Simulation summary

Within DFT-r2SCAN, Ag2O6TeZr in R-3 (T/K = 600) is found to have a lattice thermal conductivity (a) of 2.2 W/(m K), a lattice thermal conductivity (b) of 2.2 W/(m K) and a lattice thermal conductivity (c) of 2.2 W/(m K).

Within DFT-r2SCAN, AuPt2S4 in P2/m (T/K = 300) is found to have a lattice thermal conductivity (a) of 1.7 W/(m K), a lattice thermal conductivity (b) of 1.5 W/(m K) and a lattice thermal conductivity (c) of 1.3 W/(m K).

Within DFT-r2SCAN, GdScO3 in Pnma (at 300 K) is found to have a lattice thermal conductivity (a) of 4.0 W/(m K), a lattice thermal conductivity (b) of 3.8 W/(m K) and a lattice thermal conductivity (c) of 4.3 W/(m K). When GdScO3 (Pnma) is measured, the thermal conductivity is 3.5 W/(m K) (350 K, 3-omega).

lanthanum hydride oxide (LaHO) in P4/nmm (T/K = 300) was studied in DFT-r2SCAN, where its lattice thermal conductivity equals 12 W/(m K), its isotopically pure lattice thermal conductivity equals 12 W/(m K), its lattice thermal conductivity in 100 nm grains equals 5.7 W/(m K), its lattice thermal diffusivity equals 6.7 mm²/s, its isochoric heat capacity equals 1.83 MJ/(m³ K) and its heat capacity weighted anharmonic linewidth percent of frequency equals 2.0.

Within r2SCAN+rVV10, MgP2Sr2 in Cmc2_1 (T/K = 600) is found to have a lattice thermal conductivity (a) of 2.4 W/(m K), a lattice thermal conductivity (b) of 1.4 W/(m K) and a lattice thermal conductivity (c) of 1.7 W/(m K).

zirconium(IV) molybdate (ZrMo2O8) in C2/c (T/K = 300) was studied in DFT-r2SCAN, where its lattice thermal conductivity (a) equals 2.4 W/(m K), its lattice thermal conductivity (b) equals 1.9 W/(m K) and its lattice thermal conductivity (c) equals 2.4 W/(m K).

MnO7P2 in P2_1 (T/K = 300) was studied in r2SCAN+U, where its lattice thermal conductivity equals 5.2 W/(m K), its isotopically pure lattice thermal conductivity equals 5.2 W/(m K), its lattice thermal conductivity in 100 nm grains equals 3.7 W/(m K), its lattice thermal diffusivity equals 2.4 mm²/s, its isochoric heat capacity equals 2.15 MJ/(m³ K) and its heat capacity weighted anharmonic linewidth percent of frequency equals 1.4.

Ba3MgUS6 in R-3c (at 300 K) was studied in r2SCAN+rVV10, where its lattice thermal conductivity (a) equals 1.9 W/(m K), its lattice thermal conductivity (b) equals 1.9 W/(m K) and its lattice thermal conductivity (c) equals 2.5 W/(m K).